crystal & symmetry & case & functional & K$_0$ [GPa] & measured \\
\hline
InIr2PS3 & Ima2 & - & r2SCAN & 120 & - \\
BiZrSc & I4/mmm, No. 139 & - & r2SCAN & 88 & - \\
U5O13 & Pbam & - & r2SCAN+U & 177 & - \\
BiCs$_2$IO$_6$ & Fm-3m, No. 225 & - & r2SCAN+rVV10 & 112 & - \\
Al$_4$NiSrSi$_2$ & P4/mmm, No. 123 & - & r2SCAN & 91 & - \\
TiAuS$_2$ & R-3m, No. 166 & - & r2SCAN & 91 & - \\
Co$_4$LaB$_4$ & P4$_2$/n, No. 86 & - & PBE & 206 & - \\
B1 indium mononitride & - & - & r2SCAN & 186 & bulk modulus = 170 GPa (rocksalt) \\
AuGdGe & P6$_3$mc, No. 186 & - & r2SCAN & 96 & - \\
WTiB$_2$ & Pmc2$_1$, No. 26 & - & r2SCAN & 294 & - \\
Bi$_3$Zn$_4$Na & R-3m, No. 166 & - & r2SCAN & 32 & - \\
RhPt$_2$Si & C2/m, No. 12 & - & r2SCAN & 228 & - \\
NaBa$_4$CuO$_{10}$C$_2$ & I-42m, No. 121 & - & r2SCAN & 77 & - \\
Th$_2$Se$_3$S & Pmc2$_1$, No. 26 & - & r2SCAN+rVV10 & 95 & - \\
VRh3 & P63/mmc & - & r2SCAN & 279 & - \\
ZnSc$_3$B$_4$ & P-6m2, No. 187 & - & r2SCAN & 129 & - \\
A15 vanadium-gallium & Pm-3n, No. 223 & NSP calculation & PBE & 170 & - \\
KTaB$_2$O$_6$ & R-3, No. 148 & - & r2SCAN & 59 & - \\
BeMn$_3$V$_3$Ge$_2$ & P-62m, No. 189 & - & r2SCAN & 105 & - \\
IrSbTe & P2$_1$3, No. 198 & - & r2SCAN & 133 & - \\
chromium disilicide & I4/mmm, No. 139 & - & PBE & 196 & CrSi2 (P6222): bulk modulus = 172 GPa (single crystal) \\
ThPaC2 & I41/amd & - & r2SCAN & 158 & - \\
PtCoO$_4$ & P2$_1$/c, No. 14 & - & r2SCAN & 290 & - \\
Pd$_2$SrAs$_2$ & I4/mmm, No. 139 & - & PBE & 80 & - \\
BeRuMn$_2$ & F-43m, No. 216 & - & r2SCAN & 148 & - \\
BiLa$_2$ & I4/mmm, No. 139 & - & r2SCAN & 48 & - \\
beryllium difluoride & C2/c, No. 15 & - & r2SCAN & 19 & BeF2 (amorphous): bulk modulus = 19 GPa (adiabatic) \\
FeMoNbB$_2$ & Cmmm, No. 65 & - & r2SCAN & 272 & - \\
CsSc(CO₃)₂ & R3̄m & - & r2SCAN & 49 & - \\
Ni$_2$Sr & Fd-3m, No. 227 & - & r2SCAN & 81 & - \\
IrBi2 & Pnnm & - & r2SCAN & 101 & - \\
Ta2N & P-31m & no spin & PBE & 284 & Ta2N (phase not stated): bulk modulus = 360 GPa \\